Computed values

Crystal & Symmetry & Case & experimental value & Functional & Atomic volume [Å3/atom] \\
\hline
orthorhombic SiS₂ & - & +1.2% [100] uniaxial strain & unstrained SiS2 (Ibam): volume = 24.65 Å³/atom (diffraction) & DFT-LDA & 22.6 \\
ZnCdSe₂ & Cm, no. 8 & - & - & Stillinger-Weber (force field) & 25.1 \\
B2NAs & P-4m2 & -2% biaxial strain in the (001) plane & - & DFT-LDA & 9.0 \\
LiPN2 & I-42d & at 5 GPa & LiPN2 (I-42d) at ambient pressure: volume = 9.31 Å³/atom (diffraction) & PET-OMat-S (machine-learned potential) & 9.1 \\
zinc-blende HgTe & - & - & volume = 33.50 Å³/atom (diffraction) & DFT (PBE) & 36.8 \\
AgAl & I4₁/amd, no. 141 & - & AgAl (R-3m): volume = 17.18 Å³/atom (diffraction) & DFT (PBEsol) & 16.2 \\
dolomite (CaMgC₂O₆) & - & - & volume = 10.69 Å³/atom (diffraction) & DFT (PBE) & 11.1 \\
fcc Ag & - & at a pressure of 5 GPa & Ag (Fm-3m) at ambient pressure: volume = 17.05 Å³/atom (293 K, diffraction) & DFT (PBEsol) & 16.0 \\
GaBAs2 & R3m & -1.5% uniaxial strain along [0001] & - & PET-OMat-S (machine-learned potential) & 18.5 \\
YVO₄ & I4₁/amd, no. 141 & - & volume = 13.28 Å³/atom (diffraction) & DFT-LDA & 12.6 \\
Ta₂Be & I4/mcm, no. 140 & - & - & DFT (PBE) & 14.9 \\
hexagonal La₂O₂S & - & - & volume = 19.70 Å³/atom (diffraction) & DFT (r2SCAN) & 19.8 \\